| formula | space group | case | method | result | experiment |
|---|---|---|---|---|---|
| HgBiO2 | C2/m, no. 12 | - | DFT-r2SCAN | mean electron mass 0.29 m_e | - |
| LiGaS2 | P-4m2 | - | DFT-PBEsol | energy relative to the Pmn21 order -75.44 meV/atom | - |
| NaBiS2 | Fdd2, no. 43 | - | DFT-r2SCAN | density 5.113 g/cm³; mean distance to the nearest neighbour 2.696 Å; lattice constant a 8.107 Å; lattice constant b 11.66 Å; lattice constant c 8.138 Å; shortest distance from Bi to another atom 2.637 Å | - |
| 3R-GaSe | - | - | PET-MAD-S 1.6+D3(BJ) (machine-learned potential) | lowest optical phonon at the zone centre (negative if imaginary) 57.63 cm⁻¹ | - |
| CoCuInSb | Pmn2_1, no. 31 | (001) biaxial strain, ε∥ = +2.4%, ε⊥ = 0 | DFT-PBE | density of states within about 0.2 eV of the Fermi level 0.678 states/eV per atom; energy relative to the unstrained cell 13.56 meV/atom; mean in-plane stress, positive in tension 4.668 GPa | - |
| CaSiO3 | Pm-3m | on the lattice of PbSiO3 | DFT-r2SCAN | bulk modulus 144 GPa | CaSiO3 (perovskite, Pm-3m): bulk modulus 246 GPa (from high-pressure compression data, K0' = 4, not quenchable) |
| Hg3SSeTe | P3m1 | +0.8% biaxial strain in the (0001) plane | DFT-PBE | lattice constant a 4.498 Å; lattice constant c 10.89 Å; density 7.316 g/cm³; mean distance to the nearest neighbour 2.690 Å; shortest distance from Te to its first shell of neighbours 2.830 Å; longest distance from Te to its first shell of neighbours 2.864 Å | - |
| Fe3Ni3AlSb | Amm2, no. 38 | biaxially strained by -1.5% in the (001) plane | DFT-PBEsol | net moment 0.77 μB/atom | - |
| SnGeSe2 | Cm, no. 8 | - | PW91 | volume 25.7 Å³/atom | - |
| chalcopyrite MgSiN2 | - | - | DFT-PBEsol | volume 10.6 Å³/atom | - |
| WRuCo6 | P-6m2, no. 187 | - | WC | density of states within about 0.2 eV of the Fermi level 1.114 states/eV per atom; spin polarisation near the Fermi level 14.49 %; largest spin moment on one atom 0.683 μB | - |
| ScSbSe2Te | - | atomically thin sheet, +0.5% in-plane biaxial strain | DFT-PBE | lowest optical phonon at the zone centre (negative if imaginary) 49.47 cm⁻¹ | - |
| HfSe3 | - | sheet, on the lattice of HfTe3 | DFT-HSE06 | electron affinity 4.28 eV | - |
| Zr2Fe3Ga | P63/mmc | - | revTPSS | net moment 0.63 μB/atom | - |
| Mn5NiSnGe | Amm2, no. 38 | - | PET-OMat-S (machine-learned potential) | volume 13.2 Å³/atom | - |
| wurtzite BeSe | - | (0001) biaxial strain, ε∥ = +3%, ε⊥ = 0 | DFT-PBE | energy relative to the unstrained cell 21.82 meV/atom; mean in-plane stress, positive in tension 4.329 GPa | - |
| ZrCo6Ge3Si3 | P-6m2, no. 187 | under 1.5 GPa | DFT-r2SCAN | density of states within about 0.4 eV of the Fermi level 0.554 states/eV per atom | - |
| In2GaAlSb4 | P-4m2, no. 115 | biaxially strained by -1.2% in the (001) plane | DFT-PBEsol | lattice constant a 4.423 Å; lattice constant c 12.80 Å; density 5.395 g/cm³; mean distance to the nearest neighbour 2.699 Å; shortest distance from In to its first shell of neighbours 2.791 Å; longest distance from In to its first shell of neighbours 2.794 Å | - |
| Li2BiSbS4 | Pmma, no. 51 | - | DFT-HSE06 | computed band gap 0.00 eV | - |
| Mg5ZnP2BiAs | Amm2, no. 38 | - | r2SCAN+D3(BJ) | mean electron mass 0.37 m_e | - |
| SiCO4 | P21 | +1.2% biaxial strain in the (001) plane | HSE06@PBE | computed smallest direct gap 8.418 eV | - |
| MgZnO2 | Cm | - | HSE06@PBE | computed band gap 3.71 eV | MgZnO2 (alloy, P63mc): band gap 4.5 eV (film) |
| PbCu3Cr4O12 | R-3, no. 148 | - | PBE+U | lattice constant a 10.54 Å; lattice constant c 6.422 Å | - |
| KPrH2 | P-3m1, no. 164 | under 1.5 GPa | DFT-PBEsol | volume 16.5 Å³/atom | - |